Calculated properties

Within r²SCAN+U, trigonal vanadium pentoxide [P-3m1] is found to have a magnetic moment of 0.00 μB per atom.
cubic La$_3$Ni$_6$Si$_2$ [Im-3m] was studied in r2SCAN meta-GGA, where its magnetic moment equals 0.00 μB per atom.
Within r²SCAN+rVV10, tetragonal In$_4$AsTe$_3$ [I4/mmm] is found to have a magnetic moment of 0.00 μB per atom.
Within r2SCAN meta-GGA, Ru2Ir5 [R-3m] is found to have a magnetic moment of 0.00 μB per atom.
monoclinic Ag$_8$Sn$_3$WTe$_4$S$_8$ [Cm] was studied in r²SCAN+rVV10, where its magnetic moment equals 0.00 μB per atom.
Within r²SCAN+rVV10, orthorhombic Er$_2$TeS$_2$ [Immm] (remark: 4f moments left out) is found to have a magnetic moment of 0.00 μB per atom.
Zn3BeS4 [P-43m] was studied in r²SCAN+rVV10, where its magnetic moment equals 0.00 μB per atom.
rhombohedral CdZn$_{15}$Ge$_{16}$O$_{48}$ [R3] was studied in r²SCANh, where its magnetic moment equals 0.00 μB per atom.
Within HSE06 hybrid DFT, Cd2SnSiN4 [Pmn21] is found to have a magnetic moment of 0.00 μB per atom.
Within r2SCAN meta-GGA, monoclinic ZrTi$_2$N [C2/m] is found to have a magnetic moment of 0.00 μB per atom.
Within r²SCANh, anatase (titanium dioxide) is found to have a magnetic moment of 0.00 μB per atom.
Within r²SCAN+rVV10, triclinic NiSn$_3$Ge$_8$Te$_{12}$ [P1] is found to have a magnetic moment of 0.00 μB per atom.
VIr3 [Pm-3m] was studied in r2SCAN meta-GGA, where its magnetic moment equals 0.00 μB per atom.
Within r²SCAN+U, Y16WMo15O48 [P-1] is found to have a magnetic moment of 0.00 μB per atom.
Within r2SCAN meta-GGA, monoclinic TaMoC [C2/m] is found to have a magnetic moment of 0.00 μB per atom.
Within r²SCANh, monoclinic Sn$_7$VO$_{16}$ [C2] (remark: the magnetic order is undecided) is found to have a magnetic moment of 0.04 μB per atom.
rhombohedral Fe$_3$Co$_3$Si$_2$ [R3m] was studied in r²SCAN+rVV10, where its magnetic moment equals 1.38 μB per atom. Experiment gives Fe1.5Co1.5Si (alloy, Fm-3m) a saturation moment per atom of 1.405 μB (1.8 K, SQUID magnetometry).
tetragonal ReMnIr$_6$ [P4/mmm] was studied in r2SCAN meta-GGA, where its magnetic moment equals 0.00 μB per atom.
orthorhombic BaBe$_2$(BO$_3$)$_2$ [Fddd] was studied in r2SCAN meta-GGA, where its magnetic moment equals 0.00 μB per atom.
NiIn7Si4F24 [P-42m] was studied in PBE0 (remark: the magnetic order is undecided), where its magnetic moment equals 0.03 μB per atom.
triclinic Ba$_7$Sr$_8$LuO$_2$(O$_2$)$_{15}$ [P1] was studied in r²SCAN0 (remark: the magnetic order is undecided), where its magnetic moment equals 0.02 μB per atom.
hexagonal SrNi$_3$ [P6$_3$/mmc] was studied in r2SCAN meta-GGA (remark: the magnetic order is undecided), where its magnetic moment equals 0.00 μB per atom.
Within HSE06 hybrid DFT, triclinic potassium dimolybdate [P-1] is found to have a magnetic moment of 0.00 μB per atom.
tetragonal zinc thiogallate [P-42m] was studied in HSE06 hybrid DFT, where its magnetic moment equals 0.00 μB per atom.